DFT (r2SCAN) predicts that Zn₄Cd₄Se₇Te in P3m1 (+6.75% shear, axes [112̄0] and [0001]) has an energy relative to the unstrained structure of 5.655 meV per atom and a shear stress τ of 1.004 GPa.
PET-OMat-S (machine-learned potential) predicts that Ga₅FeY in P4/mmm (remark: without LO-TO splitting) has a highest Γ-point phonon frequency of 261 cm-1.
DFT-PBEsol predicts that TaNb2MoCo8 in P3m1 has a formation energy from the elements of -0.17 eV per atom.
hybrid DFT (HSE06) gives VGe in P2₁3 a V/N of 14.0 A^3/atom.
rVV10 predicts that C₆H₁₄P₄O₄Te₂ in P1̄ (+2.4% biaxial strain in (001), no Poisson relaxation) has a me* of 1.01 m₀.
hybrid DFT (HSE06) gives AuNiZrSi₂ in I4̄m2 (with the lattice vectors of ZrNiCuSi₂) a second-order elastic constant C33 of 405.3 GPa, a second-order elastic constant C44 of 105.9 GPa, a νH of 0.340, a speed of sound (longitudinal, polycrystalline) of 6.227 km/s, a transverse acoustic velocity vT in polycrystalline form of 3.067 km/s and a Debye temperature derived from elastic moduli of 426.8 K.
DFT (r2SCAN) gives TiMo15 in Pm-3m a shear modulus (VRH average) of 124.2 GPa, a Hill Young's modulus EH of 322.1 GPa, a second-order elastic constant C11 of 489.6 GPa, a second-order elastic constant C12 of 151.8 GPa, a second-order elastic constant C44 of 100.9 GPa and a νH of 0.297.
PET-OMat-S (machine-learned potential) predicts that Fe2Ni12GaSn in I4/mmm has a formation energy from the elements of -0.14 eV per atom.
vdW-DF3-opt1 predicts that Al₃PtTiTa in P3̄m1 (P3̄m1 ordering, 62% unlike pairs) (remark: doubtful: it includes the strain energy of another functional's geometry) has a formation energy from the elements of -0.63 eV per atom.
r2SCAN+rVV10 predicts that B2 AuTi (P = 5 GPa) has a V/N of 16.6 A^3/atom. Measurements on AuTi (Pm-3m) at ambient pressure find a volume of 17.23 Å³/atom (diffraction).
BEEF-vdW gives AlGaNSb in P3m1 (remark: doubtful) a Fermi-surface average of vF of 5.227 10⁵ m/s.
TM predicts that L12 Co₃V (under biaxial strain of +2.4% in the (001) plane) has a V/N of 10.8 A^3/atom. Experimentally, unstrained Co3V (P6/mmm) has a volume of 11.21 Å³/atom (diffraction).
rev-vdW-DF2 gives β-gallium(II) sulfide (uniaxial [112̄0] strain of -0.75%) a calculated lowest direct band-gap energy E_dir of 1.513 eV. Experiment gives unstrained GaS (hexagonal layered, P63/mmc) a smallest direct gap of 3.1 eV.
SevenNet-l3i5 (machine-learned potential) predicts that AlW₂NbC₂ in P6₃/mmc has a shear modulus (VRH average) of 75.14 GPa, a Hill Young's modulus EH of 203.8 GPa, a second-order elastic constant C11 of 321.8 GPa, a second-order elastic constant C12 of 176.9 GPa, a second-order elastic constant C13 of 203.3 GPa and a second-order elastic constant C33 of 318.6 GPa.
hybrid DFT (HSE06) gives ZnMnPbF₆ in P312 a highest spin moment of any atom of 4.639 Bohr magnetons.
hybrid DFT (HSE06) gives Ru₆MoCr in P6̄m2 (uniaxial [112̄0] strain of +2%) (remark: doubtful: the cell isn't fully relaxed) a V/N of 13.4 A^3/atom.